Computed values

GaNbO4 (I-4) by PET-MAD-S 1.6 (machine-learned potential) -> volume 23 Å³ per atom [observed: GaNbO4 (C2): volume = 12.59 Å³/atom (diffraction)]
Cl4 Cs3 Fr3 H2 (C2/m) by DFT-r2SCAN -> volume 41 Å³ per atom
Cr1 Ni3 Zn2 (P4/mmm) by mBEEF -> volume 11 Å³ per atom
Au2 Cl2 Cs1 F4 Rb1 (Cm) by WC -> volume 23 Å³ per atom
Ge1 Hf1 O7 Si1 Sn1 (P1), -3.6% axial strain in the [001] direction by PET-OMAD-S (machine-learned potential) -> volume 13 Å³ per atom
Ag10 In1 Sn1 (C2/m) by DFT-r2SCAN -> volume 18 Å³ per atom
Mg2Cd3Te5 (I-4m2), +0.8% uniaxial strain along [100] by WC -> volume 34 Å³ per atom
CdInGaSe2Te2 (C2), at 4 GPa by r2SCAN+D4 -> volume 28 Å³ per atom
Hf1 Ni1 Pt2 (P4/mmm) by DFT-r2SCAN -> volume 15 Å³ per atom
Cd1 S2 Te2 Zn3 (Pm) by PET-MAD-S 1.6 (machine-learned potential) -> volume 25 Å³ per atom
Al6 Co1 Ni3 Ti2 (I4mm) by MACE-MPA-0 (machine-learned potential) -> volume 13 Å³ per atom
Co1 Ti2 (I4/mmm), under 2 GPa by PET-OMat-S (machine-learned potential) -> volume 14 Å³ per atom [observed: Co1 Ti2 (Fd-3m) at ambient pressure: volume = 12.70 Å³/atom (diffraction)]
Ag2 Ti1 (P6/mmm) by DFT-r2SCAN -> volume 17 Å³ per atom
ZrTiZn4 (F-43m), +1.5% biaxial strain in the (001) plane by DFT-PBEsol -> volume 16 Å³ per atom
KInSe (Cmcm) by BEEF-vdW -> volume 34 Å³ per atom
Ag3 O4 Sb1 (P-43n) by BEEF-vdW -> volume 17 Å³ per atom
Al2 As1 In4 Sb5 (P3m1), +2% equibiaxial strain in (0001) by DFT-HSE06 -> volume 33 Å³ per atom
As2 Ga7 P3 Sb2 (R3m) by PET-OMat-S (machine-learned potential) -> volume 24 Å³ per atom
Bi1 Sb1 Te3 (P2/m), under 1 GPa by PET-OMAD-S+D3(BJ) (machine-learned potential) -> volume 30 Å³ per atom
As2 Ga3 In1 N2 (R3m) by PET-MAD-S 1.6 (machine-learned potential) -> volume 18 Å³ per atom
Ga7 N1 P6 (I-4m2) by r2SCAN+rVV10 -> volume 19 Å³ per atom
As3 Ga2 In2 Sb1 (P3m1) by GAM -> volume 30 Å³ per atom
Ba2CoGa (R3m) by r2SCAN+rVV10 -> volume 35 Å³ per atom
B1 Ni6 Sn2 (Fm-3m) by BLYP -> volume 13 Å³ per atom
As2 Ga1 In3 P2 (Cm) by DFT-PBEsol -> volume 25 Å³ per atom
Br3 Cl1 Cs2 Hg1 (Cm) by DFT-r2SCAN -> volume 39 Å³ per atom
mercury monoxide (HgO) (I4/m) by PET-OMAD-S (machine-learned potential) (remark: doubtful: it relaxed to a cell whose proportions differ from the given one's by over 8%) -> volume 20 Å³ per atom [observed: HgO (Imm2): volume = 16.13 Å³/atom (diffraction)]
Zn3CdS2Se2 (Cm) by vdW-DF2 -> volume 25 Å³ per atom
Al2 B2 In1 N5 (Imm2), +1.5% axial strain in the [001] direction by MACE-MPA-0+D3(BJ) (machine-learned potential) -> volume 9 Å³ per atom
B2 In1 Lu1 O6 (R-3) by MS1 -> volume 11 Å³ per atom
Ge2 Mg1 Sr1 Zn2 (P-3m1) by DFT-PBEsol -> volume 20 Å³ per atom
GaAlP2 (Pmn21) by DFT-r2SCAN -> volume 20 Å³ per atom